TiNbIn2 (space group P4/mmm) was studied in PBEsol, where its density of states within about 0.2 eV of the Fermi level equals 0.556 states/eV per atom, its mean Fermi velocity equals 4.354 10⁵ m/s, its shear modulus (Hill average) equals 57.59 GPa, its Young's modulus (Hill average) equals 150.0 GPa, its elastic constant C11 equals 163.0 GPa and its elastic constant C12 equals 123.4 GPa.
Within RPA@r²SCAN, ZnSn2 (space group Fm-3m) is found to have a formation energy of 0.13 eV/atom.
Within LDA, Cr2In (space group I4/mmm) is found to have a lowest optical phonon at the zone centre (negative if imaginary) of 165.2 cm⁻¹.
Within SevenNet-l3i5 (machine-learned potential), Cu2Ga2SeSTe2 (space group C2) is found to have a shear modulus (Hill average) of 21.18 GPa, a Young's modulus (Hill average) of 56.51 GPa, a highest zone-centre vibration of the computed cell of 282.4 cm⁻¹, an energy of mixing from CuGaSTe and CuGaSeTe in the I212121 structure of -2.566 meV/atom, a Poisson's ratio (Hill average) of 0.334 and a longitudinal speed of sound in a polycrystal of 3.972 km/s.
r-BN (space group R3m) (+2% [11-20] uniaxial strain) was studied in rev-vdW-DF2, where its lowest optical phonon at the zone centre (negative if imaginary) equals 743.7 cm⁻¹, its mean lattice thermal conductivity at 300 K equals 330.8 W/(m K), its lattice thermal conductivity across the c axis at 300 K equals 491.4 W/(m K) and its mean lattice thermal conductivity at 300 K with a single isotope of each element equals 384.0 W/(m K). As measured, unstrained BN (cubic, F-43m) has a thermal conductivity of 740 W/(m K) (296 K). As measured, unstrained BN (hexagonal, P63/mmc) has a thermal conductivity of 585 W/(m K) (in the basal plane, bulk, boron-10 isotopically enriched).
Mo2VSi3 (space group Amm2) was studied in HSE06, where its formation energy equals -0.30 eV/atom.
Within HSE06, Cr3B4 (space group Immm) is found to have a calculated band gap of 0.00 eV. When it is measured, the band gap is 0 eV (metallic, no gap).
Mg2ZnSeTe2 (space group I-4m2) was studied in HSE06, where its calculated band gap equals 2.44 eV.
Within r2SCAN, ZnPbAs2 (space group I-42d) (under 2 GPa) is found to have a calculated band gap of 0.00 eV.
Within HSEsol, MnAl (space group P4/mmm) (remark: doubtful; without LO-TO splitting) is found to have a highest zone-center phonon frequency of 289 cm-1.
Ca2CdAl7 (space group P4mm) was studied in r²SCAN+SOC, where its formation energy equals -0.24 eV/atom.
Within PBEsol, In3GaAl2P6 (space group P3m1) is found to have a hole mass (harmonic mean over directions) of 0.287 m_e, a shear modulus (Hill average) of 37.64 GPa, a Young's modulus (Hill average) of 96.73 GPa, an elastic constant C11 of 128.2 GPa and an elastic constant C12 of 52.33 GPa.
Within r2SCAN, In3Te2 (space group C2/m) is found to have a density of states within about 0.4 eV of the Fermi level of 0.326 states/eV per atom.
Within MACE-MPA-0 (machine-learned potential), Ba2IrO4 (space group I4/mmm) (-1% uniaxial strain along [110]) is found to have a lowest optical phonon at the zone centre (negative if imaginary) of 79.64 cm⁻¹.
Within r²SCAN+D3(BJ)-ATM, Ac4N2O2BrCl (space group Cm) (remark: doubtful: it includes the strain energy of another functional's geometry) is found to have a formation energy of -2.66 eV/atom.
Within PBEsol, Lu3S2 (space group R-3m) is found to have a calculated band gap of 0.00 eV.
GeS2 (space group I-42d) (+3% biaxial (001) strain at constant perpendicular cell length) was studied in r2SCAN, where its lowest optical phonon at the zone centre (negative if imaginary) equals 94.85 cm⁻¹.
Within PBEsol, Ga5P4As (space group Imm2) is found to have a volume of 20.6 Å³/atom.
PtS (space group P42/mmc) was studied in LDA, where its volume equals 17.9 Å³/atom. Experimentally, it has a volume of 18.36 Å³/atom (diffraction).
Within r2SCAN, MgCdSnS3 (space group P3m1) is found to have a density of 4.653 g/cm³, a mean distance to the nearest neighbour of 2.714 Å, a lattice constant a of 3.880 Å, a lattice constant c of 9.625 Å and a mean distance from the Cd site to its 6 nearest neighbours of 2.738 Å.
Within DD-RSH-CAM, NaCdPO4 (space group I-4) ((100) plane strained biaxially by -1.5%) is found to have a calculated band gap of 7.85 eV.
Within PBEsol, PbGe5Si2 (space group Pmm2) is found to have a bulk modulus of 64 GPa.
Zn4SeTe3 (space group Amm2) was studied in MS2 (remark: doubtful: it includes the strain energy of another functional's geometry), where its formation energy equals -0.45 eV/atom.
Within PBEsol+D3(BJ)-ATM, CdSnF6 (space group Fm-3m) (keeping the CaSnF6 lattice) is found to have a static dielectric constant of 5.4.
MgCd3Te4 (space group P3m1) (+2% uniaxial strain along [1-100], other dimensions held) was studied in PBEsol, where its lowest optical phonon at the zone centre (negative if imaginary) equals 23.76 cm⁻¹.
Within PBEsol, Au3N (space group Pm-3m) is found to have a formation energy of 0.84 eV/atom.
VNbMoP3 (space group R3) ((0001) plane strained biaxially by -0.8%) was studied in r2SCAN, where its density of states within about 0.2 eV of the Fermi level equals 0.492 states/eV per atom, its energy relative to the unstrained cell equals 1.744 meV/atom and its mean in-plane stress, positive in tension equals -2.271 GPa.
LuNi2B2C (space group I4/mmm) (+1.5% [001] uniaxial strain) was studied in PET-MAD-S 1.6 (machine-learned potential), where its energy relative to the unstrained cell equals 1.626 meV/atom and its uniaxial stress, positive in tension equals 3.441 GPa.
Ti3MoAl4 (space group C2/m) was studied in HISS, where its volume equals 15.6 Å³/atom.
Na2TeO4 (space group I4/mmm) was studied in HSE06, where its volume equals 12.9 Å³/atom. Experiment gives Na2TeO4 (Pbcn) a volume of 13.22 Å³/atom (diffraction).
Within PBEsol, Cs2LiTlCl6 (space group Fm-3m) is found to have a lowest optical phonon at the zone centre (negative if imaginary) of 39.61 cm⁻¹, a mean electronic relative permittivity of 3.545, a long-wavelength refractive index (mean over directions) of 1.883 and a birefringence (extraordinary less ordinary index) of 0.000.
Al2CO (space group R-3m) was studied in r²SCAN+rVV10, where its calculated band gap equals 1.19 eV.